DFT results

Compound, Symmetry, System, Method, Remark, Result, experiment
Cs2HgBr, Cmcm, -, BEEF-vdW, doubtful, density of states within about 0.2 eV of the Fermi level 0.545 states/eV per atom, -
Cu3AsS4, P-43m, at 0.5 GPa, GGA-PBEsol, without LO-TO splitting, highest zone-center phonon frequency 334 cm⁻¹, -
ZnCd3SSe2Te, Cm, +3% uniaxial strain along [010], HSE06 hybrid DFT, -, volume 28 Å³ per atom, -
YZr2Al, P4/mmm, -, DFT-LDA, doubtful, mean Fermi velocity 2.264 10⁵ m/s, -
Fe4Al3, I4/mmm, -, GGA-PBEsol, without LO-TO splitting, highest zone-center phonon frequency 378 cm⁻¹, -
In5GaAs3PSb2, P1, -2.4% biaxial strain in the (010) plane, HSE06 hybrid DFT, -, computed band gap 0.4 eV, -
W2TiSiC4, P3m1, "+2% biaxial strain in the (0001) plane, other dimensions held", r2SCAN meta-GGA, -, computed band gap 0.0 eV, -
Sc3NiGa2Al3, P-62m, -, HSE06 hybrid DFT, -, density of states within about 0.2 eV of the Fermi level 0.221 states/eV per atom, -
FrCs2K3Br6, C2/m, -, HSE06 hybrid DFT, doubtful: it includes the strain energy of another functional's geometry, energy of mixing from FrKBr2 and CsKBr2 in the R-3m structure 0.324 meV/atom, -
CaPb4Se4S, I4/m, -, r2SCAN meta-GGA, -, volume 28 Å³ per atom, -
CdZn3SSe3, P3m1, on the lattice of MgZn3SSe3, r2SCAN meta-GGA, without LO-TO splitting, highest zone-center phonon frequency 326 cm⁻¹, -
Heusler MnCo2Sn, -, -, HSEsol, -, net magnetic moment 1.6 μB per atom, "saturation moment per atom 1.258 μB (5 K, SQUID magnetometry)"
Ga3Al2N4P, R3m, +1% biaxial strain in the (10-10) plane, HSE06 hybrid DFT, -, "density of states within about 0.2 eV of the Fermi level 0.050 states/eV per atom; energy relative to the unstrained cell 2.668 meV/atom; mean in-plane stress, positive in tension 3.243 GPa", -
CdAs2, I4_122, -1.5% uniaxial strain along [110], PET-OMat-S (machine-learned potential), -, volume 26 Å³ per atom, -
GeGa2O4, Ama2, +1% biaxial strain in the (010) plane, r2SCAN meta-GGA, -, lattice constant a 8.368 Å; lattice constant b 9.701 Å; lattice constant c 5.128 Å; density 4.405 g/cm³; mean distance to the nearest neighbour 1.838 Å; shortest distance from Ga to its first shell of neighbours 1.781 Å, -
CdSc3Ag2, P4/mmm, -, GGA-PBEsol, -, volume 20 Å³ per atom, -